{"formula": "LiSr2TiN3", "sg": "P4/nmm", "xc": "DFT (r2SCAN)", "volume [Å³/atom]": 14.6}
{"formula": "W₂V₂O₁₁", "sg": "No. 12", "xc": "r2SCAN+rVV10", "volume [Å³/atom]": 13.0}
{"formula": "HgNa₄Te₂", "sg": "No. 123", "xc": "DFT (r2SCAN)", "volume [Å³/atom]": 29.7}
{"formula": "AuW₂Ti", "sg": "No. 129", "case": "no spin", "xc": "DFT (r2SCAN)", "volume [Å³/atom]": 16.4}
{"formula": "base-centered orthorhombic (BCO) NiTi", "measured": "NiTi (P21/m): volume 13.64 Å³/atom (diffraction)", "xc": "DFT (r2SCAN)", "volume [Å³/atom]": 13.5}
{"formula": "WY₂PbO₇", "sg": "No. 63", "xc": "DFT (r2SCAN)", "volume [Å³/atom]": 13.9}
{"formula": "W₅Sc₂B₇", "sg": "No. 63", "xc": "DFT (r2SCAN)", "volume [Å³/atom]": 10.8}
{"formula": "Al₂Pt₆MnCa", "sg": "No. 139", "xc": "DFT (r2SCAN)", "volume [Å³/atom]": 16.6}
{"formula": "Th₂NaS₃", "sg": "No. 194", "xc": "DFT (r2SCAN)", "volume [Å³/atom]": 23.9}
{"formula": "RuZnN₂", "sg": "No. 122", "xc": "DFT (r2SCAN)", "volume [Å³/atom]": 11.9}
{"formula": "ThN₂", "sg": "No. 12", "xc": "DFT (r2SCAN)", "volume [Å³/atom]": 15.6}
{"formula": "W₂As₃", "sg": "No. 12", "xc": "DFT (r2SCAN)", "volume [Å³/atom]": 17.8}
{"formula": "In₂AuPdRh", "sg": "No. 38", "xc": "r2SCAN+rVV10", "volume [Å³/atom]": 16.9}
{"formula": "LuSe", "sg": "No. 160", "measured": "LuSe (Fm-3m): volume 21.67 Å³/atom (diffraction)", "xc": "DFT (r2SCAN)", "volume [Å³/atom]": 22.5}
{"formula": "Ga₆BiLiO₁₂", "sg": "No. 148", "xc": "r2SCAN+rVV10", "volume [Å³/atom]": 10.7}
{"formula": "Ga₆Co₄K", "sg": "No. 123", "case": "no spin", "xc": "DFT (r2SCAN)", "volume [Å³/atom]": 16.5}
{"formula": "WLu₂Ba₃O₉", "sg": "No. 164", "xc": "DFT (r2SCAN)", "volume [Å³/atom]": 15.0}
{"formula": "Th8N", "sg": "Fm-3m", "case": "no spin", "xc": "DFT (r2SCAN)", "volume [Å³/atom]": 29.4}
{"formula": "Ta2Co2GeSi", "sg": "I-42d", "xc": "DFT (r2SCAN)", "volume [Å³/atom]": 14.8}
{"formula": "InCd₂Mg₆Se₉", "sg": "No. 1", "xc": "HSEsol", "volume [Å³/atom]": 26.8}
{"formula": "Sc₂CI", "sg": "No. 194", "xc": "DFT (r2SCAN)", "volume [Å³/atom]": 18.9}
{"formula": "Pd₇Zn₆PbF₄₂", "sg": "No. 148", "xc": "r2SCAN0", "volume [Å³/atom]": 12.3}
{"formula": "TiBa₂Ge₂O₈", "sg": "No. 100", "measured": "TiBa2Ge2O8 (Cmm2): volume 15.61 Å³/atom (diffraction)", "xc": "DFT (r2SCAN)", "volume [Å³/atom]": 15.9}
{"formula": "InAs3O9", "sg": "P21/c", "xc": "DFT (r2SCAN)", "volume [Å³/atom]": 16.4}